Nb5TiN6 (P-6m2, hexagonal) was studied in PET-MAD-S 1.6 (machine-learned potential), where its C44 equals 169.4 GPa.
Within PET-OMat-S (machine-learned potential), Cd2Ta3Sc3 (P-4m2, tetragonal) is found to have a C44 of 51.14 GPa.
Within PET-MAD-S 1.6 (machine-learned potential), B3NPAs (P3m1, trigonal) is found to have a C44 of 133.8 GPa, a Hill-averaged Poisson ratio of 0.270, a Vickers hardness (empirical model) of 15.49 GPa, an aggregate compressional wave velocity VP of 8.980 km/s, a polycrystalline transverse sound velocity of 5.043 km/s and a Debye temperature from elastic wave velocities of 764.2 K.
Experiment gives Fe (Im-3m) a plasma energy of 3.94 eV (from infrared Drude fit, optical) and a longitudinal speed of sound of 5.95 km/s (polycrystal, 295 K). Experiment gives Fe (bcc, Im-3m) a Poisson's ratio of 0.293. Experiment gives Fe (phase not stated) a transverse speed of sound of 3240 m/s (Armco iron (commercially pure)). Within DFT (PBEsol), Fe (Fm-3m) (remark: doubtful) is found to have a C44 of 275.7 GPa, an orientationally averaged unscreened plasma frequency of 8.507 eV, a direction-averaged ρλ of 3.105 10⁻¹⁶ Ω m², a Hill-averaged Poisson ratio of 0.247, an aggregate compressional wave velocity VP of 7.879 km/s and a polycrystalline transverse sound velocity of 4.565 km/s.
Within PET-OMat-S (machine-learned potential), Mn3Co3Pt2 (P-4m2) is found to have a C44 of 113.4 GPa.
Zn2Cd5SSe6 (R3m, rhombohedral) was studied in MACE-MPA-0 (machine-learned potential), where its C44 equals 12.91 GPa, its Hill-averaged Poisson ratio equals 0.347, its aggregate compressional wave velocity VP equals 3.556 km/s, its polycrystalline transverse sound velocity equals 1.722 km/s and its Debye temperature from elastic wave velocities equals 190.4 K.
Within SevenNet-0+D3(BJ) (machine-learned potential), HfSSe (P3m1, trigonal) is found to have a C44 of 14.95 GPa.
Experimentally, VC (Fm-3m) has a Poisson's ratio of 0.22 (298 K). rocksalt VC was studied in DFT (PBEsol), where its C44 equals 203.0 GPa, its Hill-averaged Poisson ratio equals 0.214, its aggregate compressional wave velocity VP equals 10.34 km/s, its polycrystalline transverse sound velocity equals 6.234 km/s and its Debye temperature from elastic wave velocities equals 996.5 K.
GaNiAs (F-43m, cubic) was studied in DFT (LDA), where its C44 equals 41.52 GPa, its Hill-averaged Poisson ratio equals 0.374, its aggregate compressional wave velocity VP equals 4.873 km/s, its polycrystalline transverse sound velocity equals 2.186 km/s and its Debye temperature from elastic wave velocities equals 299.6 K.
Within MACE-MPA-0 (machine-learned potential), NbWSb2 (P-6m2, hexagonal) (remark: doubtful: it relaxed to a cell whose proportions differ from the given one's by over 8%) is found to have a C44 of 131.9 GPa, a Hill-averaged Poisson ratio of 0.322, an aggregate compressional wave velocity VP of 4.638 km/s, a polycrystalline transverse sound velocity of 2.377 km/s and a Debye temperature from elastic wave velocities of 291.6 K.
Within rigid-ion Morse (force field), ordered Mg0.5Zn0.5O (P-4m2, tetragonal) is found to have a C44 of 62.61 GPa, a Hill-averaged Poisson ratio of 0.385, an aggregate compressional wave velocity VP of 6.519 km/s, a polycrystalline transverse sound velocity of 2.818 km/s and a Debye temperature from elastic wave velocities of 415.4 K.
TiP (Fm-3m, cubic) was studied in DFT (PBEsol), where its C44 equals 58.58 GPa, its Hill-averaged Poisson ratio equals 0.251, its aggregate compressional wave velocity VP equals 7.817 km/s, its polycrystalline transverse sound velocity equals 4.510 km/s and its Debye temperature from elastic wave velocities equals 604.9 K.
Within PET-OMAD-S (machine-learned potential), ilmenite NaSbO3 (R-3, rhombohedral) is found to have a C44 of 19.58 GPa, a Hill-averaged Poisson ratio of 0.297, an aggregate compressional wave velocity VP of 5.021 km/s, a polycrystalline transverse sound velocity of 2.700 km/s and a Debye temperature from elastic wave velocities of 379.4 K.
Within DFT (LDA), GaBP2 (P-6m2) is found to have a C44 of 7.28 GPa and a Hill-averaged Poisson ratio of 0.282.
NiIrRu (P3m1, trigonal) was studied in PET-OMat-S (machine-learned potential), where its C44 equals 119.0 GPa, its Hill-averaged Poisson ratio equals 0.270, its aggregate compressional wave velocity VP equals 5.566 km/s, its polycrystalline transverse sound velocity equals 3.125 km/s and its Debye temperature from elastic wave velocities equals 437.7 K.
MgCo2O3 (P3m1) was studied in PET-OMat-S (machine-learned potential), where its C44 equals 33.72 GPa, its Hill-averaged Poisson ratio equals 0.351, its aggregate compressional wave velocity VP equals 6.363 km/s, its polycrystalline transverse sound velocity equals 3.045 km/s and its Debye temperature from elastic wave velocities equals 441.8 K.